Relaxed structures from a DFT study of interstitial Ti in MgAl2O4 (Fd-3m)

They can include metastable forms and reference structures, such as a clean host or a free molecule. Learned potentials proposed many of the starting structures, and made any amorphous part.

A periodic cell (Al24Mg12O48Ti, charge -1, atomic moments summing to 2.3 μB), relaxed in r2SCAN with forces of up to 0.24 eV/Å left:
85
Lattice="-8.0847 -4.0424 4.0424 -4.0424 4.0424 8.0847 -4.0424 8.0847 -4.0424" pbc="T T T"
Al -6.054 8.018 -2.082
Al -2.036 4.048 -1.991
Al -4.055 6.02 -2.039
O -5.938 6.109 -1.973
O -5.951 7.854 -0.231
Al -6.023 6.007 -0.076
O -4.129 6.131 -0.143
Al -2.005 2.011 -0.018
O -9.982 4.009 -0.022
Al -8.079 4.072 0.022
O -7.891 5.934 0.005
O -3.913 1.907 0.091
O -6.157 4.108 0.053
Mg -6.402 9.368 0.791
Mg -7.067 0.993 1.043
Mg -11.223 5.023 1.006
O -6.029 5.854 1.81
O -3.921 0.099 1.872
O -2.094 1.874 1.89
Al -6.001 4.064 1.934
O -7.974 4.249 1.899
Al -7.904 6.233 1.921
O -10.242 1.942 1.96
Al -4.004 2.02 1.998
O -8.235 -0.109 2.103
O -5.935 2.212 2.05
O -12.263 3.844 2.097
O -4.082 3.914 2.101
O -7.162 7.966 2.175
Al -10.42 7.627 2.338
O -10.869 5.979 2.583
Mg -9.17 3.163 2.972
Mg -5.201 7.115 3.008
Mg -5.058 -0.989 3.052
O -6.28 0.328 3.797
O -5.934 3.996 3.837
O -8.182 -1.873 3.909
O -10.005 -0.12 3.93
Al -6.256 2.169 3.89
O -4.035 2.162 3.894
O -8.199 6.174 3.877
Al -8.099 0.059 3.972
Al -12.159 4 4.031
Al -4.01 4.062 4.011
Al -8.001 8.106 3.955
O -8.109 2.005 4.081
O -10.105 7.842 4.14
O -10.278 4.136 4.234
Al -10.049 5.978 4.186
O -7.974 9.994 4.167
O -6.094 8.236 4.295
O -12.513 5.824 4.395
Mg -11.092 1.026 5.047
Mg -7.056 5.039 5.033
Mg -11.184 9.097 5.093
Ti -4.703 0.648 5.304
O -6.251 2.183 5.753
O -8.025 0.194 5.9
O -3.922 4.19 5.944
O -7.97 8.165 5.937
Al -8.094 2.088 6.009
O -12.04 4.108 6.037
O -10.282 5.912 6.007
Al -10.178 4.004 6.128
Al -14.146 8.131 6.126
O -10 2.134 6.19
O -8.253 3.992 6.16
Al -12.175 6.06 6.183
O -5.961 6.155 6.171
O -12.252 7.98 6.22
O -14.059 6.3 6.366
Mg -9.022 -1.052 7.028
Mg -5.033 3 7.02
Mg -9.085 7.049 7.041
O -8.166 2.141 7.935
O -9.99 3.922 8.007
Al -10.097 2.012 8.081
Al -8.079 4.047 8.065
O -12.228 6.205 8.062
O -10.174 0.102 8.199
O -12.02 1.923 8.168
O -6.156 4.138 8.151
Al -14.147 6.095 8.175
O -10.204 1.929 9.985
Al -12.138 2.044 10.074

A periodic cell (Al24Mg12O48Ti, charge +1, atomic moments summing to 2.5 μB), relaxed in r2SCAN:
85
Lattice="-8.0847 -4.0424 4.0424 -4.0424 4.0424 8.0847 -4.0424 8.0847 -4.0424" pbc="T T T"
Al -4.041 6.084 -2.039
O -6.041 6.189 -1.921
O -9.974 3.948 -0.085
O -4.161 6.194 -0.129
O -5.982 7.998 -0.109
Al -2.035 2.049 -0.007
Al -6.025 6.036 0.031
O -3.943 1.941 0.098
Al -8.056 4.019 0.052
O -6.141 4.143 0.131
O -7.938 5.879 0.128
Mg -11.107 5.101 0.979
Mg -7.047 0.994 1.059
Mg -6.913 9.252 1.162
O -3.923 0.131 1.829
O -10.225 1.932 1.917
O -2.151 1.929 1.908
O -7.957 4.137 1.943
O -6.16 5.957 1.923
Al -10.114 0.018 2.027
Al -1.998 0.047 1.978
Al -4.057 2.058 2.002
Al -6.057 4.041 2.046
Al -8.073 6.032 2.049
O -8.23 -0.087 2.136
O -12.248 3.95 2.118
O -9.98 6.162 2.134
O -8.164 7.985 2.106
Mg -4.433 -1.801 2.234
O -5.953 2.145 2.161
O -4.156 3.944 2.154
Mg -9.115 3.046 3.042
Mg -5.056 7.087 3.045
O -8.234 -1.889 3.941
O -10.027 -0.087 3.935
Ti -4.274 -0.123 3.916
O -8.167 6.166 3.934
O -9.926 7.92 3.878
O -4.158 2.121 3.966
O -5.964 3.932 3.96
Al -12.134 4.066 4.04
Al -10.085 6.041 4.027
Al -8.047 8.083 4.024
Al -8.123 0.021 4.054
Al -6.14 2.049 4.074
Al -4.07 4.044 4.065
O -6.165 8.234 4.141
O -7.976 10.009 4.138
O -6.312 0.177 4.222
O -8.038 1.949 4.191
O -10.232 4.158 4.165
O -12.019 5.983 4.166
Mg -10.967 8.998 4.914
Mg -11.134 1.024 5.061
Mg -7.078 5.046 5.076
O -10.205 5.979 5.943
O -7.992 8.224 5.933
O -8.027 0.132 6.022
O -6.219 1.927 6.018
O -3.954 4.146 5.97
O -12.035 4.174 5.952
Al -6.117 -0.005 6.061
Al -8.117 2.019 6.084
Al -10.126 4.048 6.075
Al -12.076 6.093 6.08
O -10.014 2.133 6.202
O -8.213 3.921 6.195
O -5.98 6.198 6.172
O -13.935 6.27 6.239
O -12.215 8.14 6.177
Mg -9.133 -1.009 7.088
Mg -5.07 3.051 7.083
Mg -9.084 7.094 7.068
O -10.017 3.938 7.966
O -12.184 6.199 7.984
Al -10.183 2.018 8.071
O -8.225 2.135 8.119
Al -8.099 4.092 8.056
Al -14.12 6.1 8.128
O -10.253 0.094 8.209
O -12.058 1.908 8.201
O -6.181 4.18 8.171
O -10.29 1.894 9.97
Al -10.152 0.025 10.127
Al -12.152 2.05 10.124

A periodic cell (Al24Mg12O48Ti, charge +3, atomic moments summing to 0.9 μB), relaxed in r2SCAN with forces of up to 0.13 eV/Å left:
85
Lattice="-8.0847 -4.0424 4.0424 -4.0424 4.0424 8.0847 -4.0424 8.0847 -4.0424" pbc="T T T"
Al -4.041 6.09 -2.034
O -6.027 6.195 -1.946
O -9.966 3.943 -0.098
O -4.172 6.208 -0.128
O -6.085 7.97 -0.137
Al -2.059 2.083 0.021
Al -8.072 4.008 0.024
Al -6.004 6.024 0.018
O -3.991 1.935 0.128
O -6.184 4.17 0.103
O -7.971 6.029 0.093
Mg -7.053 0.997 1.04
Mg -11.088 5.078 0.994
Mg -7.687 9.907 1.836
O -10.24 1.942 1.897
O -2.183 1.943 1.925
O -7.974 4.147 1.904
O -6.182 5.946 1.904
Al -10.111 0.025 2.04
O -3.981 0.114 1.997
Al -1.985 0.065 2.001
Al -4.071 2.092 1.988
Al -6.071 4.051 2.028
O -12.262 3.951 2.116
Al -8.071 6.007 2.069
O -9.959 6.156 2.132
Al -10.157 8.034 2.056
O -8.161 7.986 2.061
Mg -4.454 -1.807 2.221
O -8.209 -0.081 2.162
O -5.96 2.155 2.154
O -4.168 3.953 2.154
Mg -9.092 3.017 3.04
Mg -5.089 7.103 3.017
O -8.223 -1.907 3.949
O -10.02 -0.08 3.945
O -8.151 6.165 3.929
O -9.906 7.913 3.883
Ti -4.05 0.008 4.05
Al -6.138 2.075 4.04
O -4.171 2.072 3.964
O -5.957 3.93 3.954
Al -12.128 4.066 4.049
Al -4.069 4.093 4.034
Al -10.083 6.018 4.036
O -7.977 10.003 4.006
Al -8.099 -0.008 4.05
Al -8.039 8.044 4.074
O -6.057 0.13 4.194
O -7.97 1.891 4.186
O -10.207 4.138 4.155
O -12.004 5.964 4.15
O -6.171 8.221 4.169
Mg -10.961 8.971 4.938
Mg -11.135 1.04 5.061
Mg -7.071 5.052 5.078
O -12.018 4.139 5.937
O -10.214 5.96 5.939
O -8.004 8.242 5.941
O -7.964 0.107 5.984
O -6.115 1.904 6.003
O -3.955 3.982 5.959
Al -8.102 2.01 6.092
Al -10.116 4.032 6.06
Al -12.116 6.033 6.055
O -9.987 2.115 6.203
O -8.18 3.901 6.2
O -13.958 6.225 6.195
O -5.97 6.182 6.203
O -12.23 8.16 6.183
Mg -9.139 -1.022 7.106
Mg -9.113 7.09 7.063
Mg -5.224 3.171 7.204
O -10.014 3.921 7.973
O -12.184 6.185 7.962
Al -10.195 2.015 8.067
O -8.208 2.139 8.135
Al -8.145 4.098 8.067
Al -14.075 6.084 8.118
O -10.26 0.114 8.197
O -12.086 1.916 8.222
O -6.279 4.23 8.258
O -10.31 1.875 9.989
Al -10.113 0.008 10.113
Al -12.152 2.067 10.129

A periodic cell (Al24Mg12O48Ti, charge +2, atomic moments summing to 1.8 μB), relaxed in r2SCAN with forces of up to 0.19 eV/Å left:
85
Lattice="-8.0847 -4.0424 4.0424 -4.0424 4.0424 8.0847 -4.0424 8.0847 -4.0424" pbc="T T T"
Al -2.033 4.031 -2.01
Al -4.024 6.021 -2.024
Al -6.005 8.084 -2.004
O -6.075 6.127 -1.909
Mg -8.24 6.196 -1.683
O -10.024 3.909 -0.136
O -4.152 6.119 -0.127
O -5.921 7.927 -0.108
Al -2.019 2.014 0.023
Al -8.098 4.015 0.034
O -3.923 1.892 0.147
O -6.165 4.076 0.136
Al -6.022 6.006 0.061
O -7.931 5.884 0.151
Mg -7.259 1.162 0.875
Mg -11.106 5.039 0.996
Mg -7.091 9.027 0.977
O -3.896 0.074 1.944
O -10.189 1.881 1.897
O -2.121 1.892 1.938
O -7.965 4.066 1.92
O -6.151 5.895 1.933
Al -6.071 4.007 2.041
Al -8.073 6.015 2.022
Al -10.067 8.008 2.034
Al -3.998 2.034 2.056
O -12.226 3.874 2.12
O -9.971 6.098 2.133
O -8.156 7.917 2.134
O -8.131 -0.118 2.155
O -5.964 2.021 2.159
O -4.167 3.898 2.152
Ti -5.943 -0.15 2.317
Mg -5.061 7.038 3.038
Mg -9.105 2.997 3.06
O -9.999 -0.11 3.948
O -8.154 6.095 3.933
O -9.91 7.849 3.893
O -8.213 -1.913 3.953
O -4.175 2.109 3.953
O -5.968 3.889 3.95
Al -12.114 3.997 4.05
Al -10.063 5.98 4.032
Al -8.034 8.009 4.029
Al -4.062 4.014 4.062
Al -8.137 -0.004 4.151
O -7.997 1.903 4.221
Al -6.087 2.037 4.152
O -10.216 4.1 4.182
O -11.993 5.921 4.155
O -6.141 8.18 4.161
O -7.987 9.942 4.16
O -6.22 0.117 4.255
Mg -10.966 8.939 4.877
Mg -11.124 0.995 5.084
Mg -7.07 5.011 5.087
O -7.976 8.167 5.948
O -7.985 0.094 6.043
O -6.188 1.886 6.042
O -12.011 4.12 5.976
O -3.96 4.13 5.969
O -10.22 5.926 5.972
Al -12.141 6.041 6.015
Al -8.087 1.993 6.118
Al -10.117 4.025 6.081
O -14.05 6.157 6.117
Al -14.196 8.021 6.062
O -12.24 8.106 6.142
O -9.999 2.12 6.235
O -8.209 3.904 6.235
O -5.962 6.173 6.192
Mg -9.104 -1.051 7.12
Mg -5.038 3.011 7.11
Mg -9.074 7.043 7.082
O -12.305 6.229 7.858
Al -10.153 1.961 8.077
O -8.204 2.119 8.121
O -10.008 3.921 8.11
Al -8.043 4.055 8.08
Al -14.189 6.052 8.053
O -10.239 0.085 8.207
O -12.036 1.887 8.225
O -6.162 4.14 8.217
O -10.222 1.865 10.019
Al -12.18 1.963 10.133

A periodic cell (Al24Mg12O48Ti, charge +1, atomic moments summing to 2.5 μB), relaxed in r2SCAN:
85
Lattice="-8.0847 -4.0424 4.0424 -4.0424 4.0424 8.0847 -4.0424 8.0847 -4.0424" pbc="T T T"
Al -4.045 6.084 -2.043
O -6.011 6.176 -1.966
O -5.904 7.944 -0.158
O -9.972 3.935 -0.1
O -4.132 6.163 -0.146
Al -2.047 2.078 0.019
Al -8.059 4.028 0.029
Al -6.012 6.057 0.017
O -3.964 1.961 0.106
O -6.159 4.156 0.111
O -7.951 5.913 0.127
Mg -7.057 1.003 1.042
Mg -11.085 5.088 0.975
Mg -7.637 9.801 1.729
O -3.951 0.155 1.881
O -10.231 1.932 1.892
O -2.161 1.956 1.914
O -7.972 4.13 1.923
O -6.173 5.944 1.916
Al -10.105 0.02 2.029
Al -1.992 0.06 2.027
Al -4.066 2.078 2.005
Al -6.071 4.05 2.029
Al -10.149 8.04 2.03
O -8.216 -0.082 2.146
O -5.969 2.156 2.141
O -12.226 3.932 2.069
O -4.17 3.969 2.133
Al -8.077 6.022 2.052
O -9.982 6.144 2.144
O -8.191 7.944 2.176
Mg -4.505 -1.701 2.327
Mg -9.11 3.031 3.041
Mg -5.085 7.096 3.015
O -8.226 -1.904 3.941
O -10.004 -0.079 3.934
O -4.191 2.186 3.93
O -5.983 3.944 3.946
O -9.947 7.906 3.91
Ti -4.05 0.007 4.05
Al -6.13 2.043 4.04
Al -12.147 4.048 4.039
Al -4.083 4.072 4.027
Al -10.096 6.022 4.038
O -8.178 6.138 3.951
O -7.961 9.99 4.011
Al -8.08 0.01 4.061
Al -8.057 8.033 4.054
O -6.238 0.156 4.216
O -8.01 1.937 4.203
O -10.223 4.136 4.166
O -12.001 5.961 4.159
O -6.162 8.212 4.165
Mg -11.008 8.994 4.941
Mg -11.117 1.027 5.059
Mg -7.08 5.04 5.083
O -7.99 8.23 5.926
O -8.001 0.125 6.031
O -6.131 1.924 6.024
O -3.945 4.006 5.963
O -12.011 4.139 5.954
O -10.212 5.959 5.953
Al -8.097 2.016 6.1
Al -10.122 4.038 6.071
Al -12.11 6.036 6.055
O -9.995 2.126 6.207
O -8.195 3.912 6.216
O -13.952 6.223 6.197
O -5.973 6.183 6.19
O -12.239 8.137 6.179
Mg -9.142 -1.031 7.124
Mg -9.105 7.102 7.058
Mg -5.176 3.149 7.201
O -10.022 3.93 7.977
O -12.192 6.189 7.964
Al -10.18 2.018 8.074
O -8.223 2.152 8.131
Al -8.127 4.109 8.088
Al -14.089 6.082 8.111
O -10.255 0.122 8.2
O -12.077 1.91 8.221
O -6.237 4.236 8.232
O -10.317 1.876 9.988
Al -10.113 0.007 10.113
Al -12.159 2.064 10.129

A periodic cell (Al24Mg12O48Ti, atomic moments summing to 1.6 μB), relaxed in r2SCAN with forces of up to 0.31 eV/Å left:
85
Lattice="-8.0847 -4.0424 4.0424 -4.0424 4.0424 8.0847 -4.0424 8.0847 -4.0424" pbc="T T T"
Al -4.004 6.086 -2.016
O -5.938 6.217 -1.996
O -4.185 6.171 -0.174
O -5.966 7.995 -0.178
O -10.022 3.97 -0.134
Al -6.063 6.063 -0.103
Al -2.045 2.07 -0.01
Al -8.086 4.077 -0.046
O -6.192 4.148 0
O -7.978 5.987 0.021
O -3.951 1.899 0.098
Mg -7.037 9.14 0.943
Mg -7.132 1.038 0.97
Mg -11.125 5.092 0.971
O -6.091 5.93 1.704
O -7.982 4.208 1.842
O -3.931 0.107 1.883
O -2.138 1.907 1.868
Al -6.071 4.076 1.93
Al -8.025 6.135 1.938
Al -10.1 0.046 2.021
Al -2.01 0.02 1.988
O -10.199 1.977 1.963
Al -4.064 2.03 1.977
O -10.023 6.335 1.96
O -8.188 -0.088 2.142
O -5.978 2.155 2.059
O -4.15 3.929 2.078
O -12.223 3.972 2.107
O -8.203 8.094 2.054
Mg -5.094 -0.982 3.002
Mg -9.094 3.125 3.046
Mg -5.301 6.967 3.119
O -7.393 6.412 3.657
Al -10.364 6.382 3.786
O -10.039 8.219 3.785
O -8.213 -1.874 3.931
O -10.013 -0.083 3.937
Al -6.107 2.064 3.933
O -4.169 2.139 3.872
O -5.962 3.936 3.861
Al -8.11 0.037 4.023
Al -4.065 4.044 3.975
Al -8.004 8.109 4.02
O -6.188 0.2 4.092
O -8.013 1.932 4.141
Al -12.159 4.01 4.064
O -12.086 5.976 4.143
O -6.055 8.345 4.216
O -7.898 9.994 4.204
O -10.313 3.929 4.318
Ti -8.497 5.361 4.751
Mg -11.163 1.054 5.006
Mg -11.154 9.135 5.067
Mg -6.333 4.355 5.725
O -7.976 0.149 5.934
O -6.206 2.095 5.881
O -4.107 4.144 5.948
Al -6.027 0.141 5.95
O -12.202 4.111 5.993
O -7.956 8.225 5.95
Al -8.172 2.007 6.061
Al -12.171 6.031 6.11
O -12.257 7.968 6.135
O -10.066 2.061 6.244
Al -10.341 3.935 6.176
O -8.245 3.87 6.24
O -10.323 5.787 6.197
O -14.081 6.206 6.182
O -5.956 6.201 6.192
Mg -9.161 -0.968 7.028
Mg -9.1 7.045 7.012
Mg -4.981 2.877 7.193
O -8.247 2.113 7.991
O -10.064 3.858 8.05
O -12.268 6.243 7.991
Al -10.153 1.982 8.124
Al -8.16 4.029 8.109
O -6.19 4.155 8.065
Al -14.114 6.116 8.133
O -10.273 0.08 8.221
O -12.06 1.896 8.204
O -10.266 1.872 10.021
Al -10.135 -0.017 10.11
Al -12.146 2.064 10.108

A periodic cell (Al24Mg12O48Ti, atomic moments summing to 1.6 μB), relaxed in r2SCAN with forces of up to 0.36 eV/Å left:
85
Lattice="-8.0847 -4.0424 4.0424 -4.0424 4.0424 8.0847 -4.0424 8.0847 -4.0424" pbc="T T T"
Al -4.02 6.099 -1.954
Al -6.046 8.101 -1.956
O -5.923 6.21 -1.874
O -9.951 3.964 -0.115
O -4.131 6.2 -0.068
O -5.922 8 -0.068
Al -2.05 2.068 -0.022
Al -8.012 4.059 0.025
Al -6.021 6.085 0.033
O -3.9 1.884 0.107
O -6.071 4.192 0.081
O -7.908 5.966 0.136
Mg -11.833 4.254 0.292
Mg -7.047 1.044 1.041
Mg -6.999 9.138 1.032
Ti -10.819 6.332 1.285
O -3.884 0.089 1.915
O -2.123 1.916 1.914
O -10.209 1.965 1.911
O -7.763 4.066 1.876
O -6.121 5.968 1.941
Al -10.122 0.044 1.999
Al -4.003 2.015 2.036
Al -5.961 4.051 1.995
O -8.255 -0.079 2.06
O -5.869 2.15 2.09
O -4.081 3.932 2.148
Al -8.038 6.009 2.064
O -12.237 3.963 2.171
O -8.068 8.091 2.238
Al -9.917 8.263 2.213
O -9.72 5.295 2.401
Mg -9.192 3.299 2.929
Mg -5.04 -1.01 3.068
Mg -5.05 7.088 3.085
O -8.264 -1.9 3.852
O -10.058 -0.078 3.867
Al -8.188 0.18 3.932
O -6.329 0.169 3.902
Al -6.113 2.028 3.95
O -4.147 2.112 3.963
O -5.902 3.928 3.951
O -8.128 6.229 3.99
O -8.047 2.049 4.07
Al -4.016 4.022 4.053
Al -12.097 4.061 4.107
Al -10.058 6.009 4.082
O -9.89 8.081 4.057
Al -8.019 8.106 4.1
O -11.984 5.968 4.212
O -6.161 8.262 4.166
O -7.958 10.2 4.167
O -10.246 4.066 4.357
Mg -7.07 5.024 5.05
Mg -11.078 1.046 5.072
Mg -11.091 9.14 5.124
O -8.206 0.172 5.794
O -6.259 1.893 5.861
Al -8.168 2.032 6.002
O -12.038 4.191 6.049
O -10.181 5.968 6
O -7.956 8.263 5.958
O -3.917 4.156 6.077
Al -12.088 6.084 6.099
O -5.978 6.19 6.141
Al -14.077 8.102 6.074
O -8.167 3.928 6.221
Al -10.123 4.053 6.158
O -13.995 6.212 6.199
O -12.189 7.999 6.201
O -10.028 2.151 6.251
Mg -5.189 2.944 6.925
Mg -9.047 -1.011 7.074
Mg -9.035 7.087 7.07
O -8.154 2.114 7.971
O -9.969 3.931 8.037
O -12.191 6.2 7.989
Al -10.082 2.013 8.116
Al -8.062 4.024 8.106
Al -14.078 6.098 8.101
O -10.205 0.087 8.234
O -12.011 1.882 8.217
O -6.037 4.156 8.2
O -10.204 1.916 9.995
Al -12.141 2.068 10.068

A periodic cell (Al24Mg12O48Ti, charge -1, atomic moments summing to 2.1 μB), relaxed in r2SCAN with forces of up to 0.26 eV/Å left:
85
Lattice="-8.0847 -4.0424 4.0424 -4.0424 4.0424 8.0847 -4.0424 8.0847 -4.0424" pbc="T T T"
Al -2.059 4.049 -1.989
Al -4.05 6.1 -2.018
O -5.941 6.193 -1.895
O -10.058 3.938 -0.087
O -6.163 4.117 -0.065
O -4.149 6.208 -0.1
O -5.963 7.981 -0.09
Al -8.145 4.039 -0.007
Al -6.052 6.08 -0.004
Al -2.011 2.048 0.055
O -7.954 5.922 0.086
O -3.853 2.009 0.281
Mg -11.174 5.086 0.995
Mg -7.136 9.111 0.986
Mg -7.197 1.109 1.136
Al -9.947 7.918 1.763
O -10.25 1.919 1.941
O -7.923 4.1 1.862
O -6.133 5.895 1.871
Al -2.021 0.037 2.034
O -3.874 0.251 2.027
O -2.047 1.958 1.959
Al -6.011 4.015 1.989
Al -8.023 5.984 2.018
O -8.279 -0.139 2.109
Al -3.957 2.1 2.086
O -5.895 2.165 2.098
O -12.241 3.945 2.135
O -4.118 4.002 2.119
O -9.908 6.062 2.087
O -8.075 7.839 2.094
Mg -4.947 -1.135 2.799
Mg -9.106 3.099 3.041
Mg -5.111 7.098 3.025
O -8.25 -1.941 3.901
O -4.086 2.207 3.901
O -5.921 3.94 3.892
O -8.19 6.15 3.925
O -9.949 7.927 3.881
O -9.998 -0.08 3.967
Al -8.035 -0.064 4.015
O -6.086 0.003 3.959
O -7.924 1.777 3.95
Al -5.991 1.972 4.001
Al -12.173 4.084 4.038
Al -4.065 4.089 4.035
Al -10.135 6.057 3.978
Al -8.068 8.063 3.99
O -12.08 5.979 4.116
O -10.294 4.216 4.192
O -6.211 8.205 4.175
O -7.997 9.993 4.156
Mg -11.088 1.088 5.07
Mg -7.117 4.989 5.057
Al -8.267 2.68 5.589
O -5.758 1.641 5.812
Mg -10.486 8.409 5.774
O -7.761 -0.159 5.858
O -4.027 4.153 5.94
O -10.41 6.218 5.903
O -8.101 8.191 5.948
O -12.131 4.255 5.966
Al -12.286 6.132 6.02
O -10.087 2.364 6.186
Al -10.293 4.247 6.191
O -14.139 6.215 6.166
O -6.055 6.194 6.195
O -12.346 8.014 6.179
O -8.513 4.602 6.418
Mg -5.147 3.005 7.05
Mg -9.074 -0.895 7.071
Mg -8.955 6.788 7.059
Ti -7.348 1.394 7.445
O -12.321 6.194 7.971
O -10.198 4.064 8.066
Al -14.208 6.085 8.091
O -10.261 0.202 8.183
O -12.106 1.945 8.194
Al -10.215 2.145 8.154
Al -8.144 4.162 8.203
O -6.186 4.196 8.231
O -8.46 2.399 8.59
Al -10.204 0.052 10.109
O -10.401 1.901 10.065
Al -12.237 2.016 10.105

A periodic cell (Al24Mg12O48Ti, charge -1, atomic moments summing to 1.1 μB), relaxed in r2SCAN with forces of up to 0.11 eV/Å left:
85
Lattice="-8.0847 -4.0424 4.0424 -4.0424 4.0424 8.0847 -4.0424 8.0847 -4.0424" pbc="T T T"
Al -2.058 4.05 -1.987
Al -4.05 6.104 -2.014
O -5.941 6.194 -1.891
O -10.054 3.947 -0.09
O -6.158 4.113 -0.065
O -4.149 6.212 -0.097
O -5.966 7.981 -0.088
Al -8.14 4.038 -0.008
Al -6.051 6.076 -0.003
Al -2.013 2.046 0.053
O -7.953 5.921 0.086
O -3.853 2.005 0.282
Mg -11.173 5.091 0.995
Mg -7.137 9.112 0.988
Mg -7.199 1.108 1.136
Al -9.946 7.92 1.762
O -10.249 1.922 1.945
O -7.922 4.102 1.862
O -6.132 5.896 1.875
Al -2.022 0.036 2.034
O -3.875 0.248 2.018
O -2.044 1.954 1.954
Al -6.014 4.014 1.992
Al -8.022 5.986 2.019
O -8.277 -0.142 2.116
Al -3.952 2.096 2.085
O -5.895 2.161 2.105
O -12.243 3.951 2.133
O -4.124 3.999 2.123
O -9.904 6.064 2.085
O -8.076 7.842 2.099
Mg -4.942 -1.141 2.79
Mg -9.101 3.109 3.05
Mg -5.111 7.101 3.027
O -8.251 -1.939 3.896
O -4.084 2.204 3.898
O -5.929 3.926 3.903
O -8.194 6.155 3.925
O -9.955 7.936 3.881
O -9.996 -0.081 3.968
Al -8.031 -0.066 4.023
O -6.078 -0.005 3.958
O -7.918 1.775 3.962
Al -5.985 1.96 4.008
Al -12.178 4.091 4.037
Al -4.067 4.086 4.037
Al -10.143 6.067 3.973
Al -8.069 8.064 3.996
O -12.089 5.989 4.115
O -10.307 4.23 4.187
O -6.21 8.212 4.178
O -7.992 9.995 4.161
Mg -11.098 1.081 5.067
Mg -7.127 4.991 5.054
Al -8.284 2.643 5.598
O -5.758 1.648 5.822
Mg -10.481 8.412 5.775
O -7.756 -0.161 5.864
O -4.022 4.151 5.937
O -10.408 6.217 5.902
O -12.138 4.262 5.965
Al -12.285 6.137 6.019
O -8.098 8.193 5.953
O -10.1 2.367 6.173
Al -10.297 4.25 6.187
O -14.139 6.217 6.166
O -6.053 6.194 6.194
O -12.343 8.02 6.175
O -8.512 4.596 6.414
Mg -9.078 -0.895 7.061
Mg -5.126 3.011 7.055
Mg -8.951 6.78 7.057
Ti -7.326 1.405 7.445
O -12.319 6.195 7.971
O -10.206 4.057 8.062
Al -14.204 6.093 8.094
O -10.261 0.2 8.177
O -12.105 1.942 8.19
Al -10.214 2.142 8.15
Al -8.149 4.157 8.194
O -6.191 4.19 8.227
O -8.456 2.388 8.579
Al -10.201 0.054 10.105
O -10.403 1.901 10.062
Al -12.239 2.011 10.099

A periodic cell (Al24Mg12O48Ti, charge +2, atomic moments summing to 1.8 μB), relaxed in r2SCAN with forces of up to 0.18 eV/Å left:
85
Lattice="-8.0847 -4.0424 4.0424 -4.0424 4.0424 8.0847 -4.0424 8.0847 -4.0424" pbc="T T T"
Al -4.087 6.027 -2.029
O -5.977 6.202 -1.95
O -10.039 3.929 -0.11
O -4.172 6.196 -0.137
O -5.981 7.989 -0.145
Al -2.019 2.125 0.026
Al -8.12 4.057 -0.04
Al -6.094 6.086 -0.038
O -3.935 1.949 0.116
O -6.214 4.164 0.077
O -8.021 5.962 0.077
Mg -7.092 1.066 0.999
Mg -11.147 5.089 0.987
Mg -7.077 9.123 0.968
O -10.298 1.832 1.837
O -3.926 0.141 1.901
O -2.124 1.928 1.891
Al -6.037 4.084 1.946
O -6.217 5.975 1.862
Al -8.134 6.165 1.936
Al -2.024 0.023 2.003
Al -4.04 2.061 2.004
O -8.008 4.175 1.959
O -8.201 -0.028 2.136
O -5.957 2.185 2.115
O -12.245 3.93 2.094
O -4.152 3.98 2.113
O -10.047 6.237 2.085
O -8.241 8.049 2.085
Mg -9.283 2.909 2.847
Mg -5.082 -0.961 3.022
Mg -5.087 7.054 3.014
O -8.193 -1.835 3.942
O -9.999 -0.029 3.934
O -4.152 2.184 3.909
O -5.938 3.991 3.923
O -8.276 6.269 3.855
O -10.048 8.051 3.894
Al -8.109 0.061 4.027
Al -6.032 2.042 3.999
Al -12.172 4.057 4.012
Al -4.012 4.092 4.001
Al -10.198 6.167 3.996
Al -8.093 8.083 4.04
O -6.201 0.199 4.144
O -7.995 2.074 4.139
O -10.175 4.177 4.125
O -12.055 5.962 4.114
O -6.188 8.17 4.114
Ti -7.979 4.343 4.154
O -7.956 9.929 4.178
Mg -11.136 1.067 5.042
Mg -11.165 9.124 5.056
O -7.99 0.199 5.934
O -6.2 2.093 5.935
O -12.055 4.165 5.919
Mg -6.247 4.428 5.888
O -10.271 5.974 5.914
O -8.019 8.17 5.944
Al -6.089 0.059 6.045
O -4.077 4.191 5.957
Al -12.172 6.087 6.039
Al -6.112 8.063 6.022
Al -8.135 2.041 6.102
Al -10.187 4.083 6.098
O -10.02 2.184 6.178
O -8.212 3.991 6.197
O -14.084 6.201 6.157
O -5.925 6.243 6.21
O -12.278 7.99 6.152
Mg -9.12 7.054 7.045
Mg -9.112 -0.962 7.052
Mg -4.938 2.911 7.197
O -8.225 2.184 7.981
O -10.022 3.979 7.983
Al -14.163 6.026 8.047
O -12.272 6.196 7.963
Al -10.13 2.06 8.096
Al -8.134 4.091 8.123
O -6.178 4.191 8.056
O -10.233 0.14 8.209
O -12.017 1.948 8.2
O -10.244 1.928 10.012
Al -10.131 0.023 10.111
Al -12.109 2.125 10.116
